Calculated properties

When Ag$_2$BaS$_2$ in I4$_1$/amd, tetragonal is calculated with PBEsol, the volume is 26 Å³ per atom. When Ag2BaS2 (P-3m1) is measured, the volume is 23.97 Å³/atom (diffraction).